Calculated properties

Formula & Space group & System & experimental value & Method & Remark & Bulk modulus [GPa] \\
\hline
HfNb$_{2}$WC$_{4}$ & R3m & - & - & DFT (PBEsol) & - & 319 \\
chalcopyrite CuInTe$_{2}$ & - & - & bulk modulus 36 GPa (chalcopyrite) & DFT (PBEsol) & - & 51 \\
CsCrSe2 & R-3m & - & - & PET-OMat-S (machine-learned potential) & - & 40 \\
ZrTiNi$_{2}$Si$_{2}$ & P-4m2 & cell parameters taken from ZrTiPt$_{2}$Si$_{2}$ & - & SevenNet-l3i5 (machine-learned potential) & - & 68 \\
Pd$_{12}$AuIn$_{3}$ & P4/mmm & - & - & PET-OMat-S (machine-learned potential) & - & 144 \\
MgHg$_{3}$SeTe$_{3}$ & R3m & - & - & PET-MAD-S 1.6+D3(BJ) (machine-learned potential) & - & 43 \\
CaGaAsO & P6$_{3}$mc & - & - & SevenNet-l3i5 (machine-learned potential) & - & 55 \\
CdSnP$_{2}$ & P-4m2 & - & - & DFT (PBEsol) & - & 65 \\
Co8Pt & I4/mmm & - & - & MACE-MPA-0 (machine-learned potential) & - & 209 \\
C10H4Cl2N4Te4 & P21/c & - & - & PET-OMat-S+D3(BJ) (machine-learned potential) & doubtful: it relaxed to a cell whose proportions differ from the given one's by over 8% & 15 \\
RuFeIr$_{6}$ & P4/mmm & - & - & PET-OMat-S (machine-learned potential) & - & 244 \\
C$_{9}$H$_{4}$ClN$_{3}$S$_{2}$ & P2$_{1}$/c & - & - & rVV10 & - & 14 \\
CrVO4-type GaPO$_{4}$ & - & - & - & r2SCAN meta-GGA & - & 125 \\
B1 USb & - & - & bulk modulus 72.7 GPa (X-ray powder diffraction in a diamond-anvil cell) & SevenNet-l3i5 (machine-learned potential) & - & 69 \\
CoPt$_{4}$Ni$_{3}$ & I4/mmm & - & - & EAM (force field) & - & 219 \\
Ti10Zn8GaGe & I4/mmm & - & - & PET-MAD-S 1.6 (machine-learned potential) & - & 109 \\
Ba3La6CoNi2 & P-31m & - & - & MACE-MPA-0 (machine-learned potential) & - & 18 \\
Y$_{3}$PtCd$_{2}$ & P-3m1 & - & - & SevenNet-0 (machine-learned potential) & - & 75 \\
TaPt$_{4}$Ni$_{4}$ & I4/mmm & - & - & PET-OMat-S (machine-learned potential) & - & 226 \\
SrPb2Te3 & P-3m1 & - & - & HSE06 hybrid DFT & - & 39 \\
BaZnCd$_{6}$ & P4/mmm & - & - & HSE06 hybrid DFT & - & 38 \\
CsHN$_{2}$MoO$_{9}$ & P2$_{1}$/c & - & - & r2SCAN meta-GGA & - & 9 \\
Ag$_{2}$ScGaS$_{4}$ & I-42m & - & - & MACE-MPA-0 (machine-learned potential) & - & 55 \\
TaMoCo$_{5}$Pt & C2 & - & - & PET-OMat-S (machine-learned potential) & - & 233 \\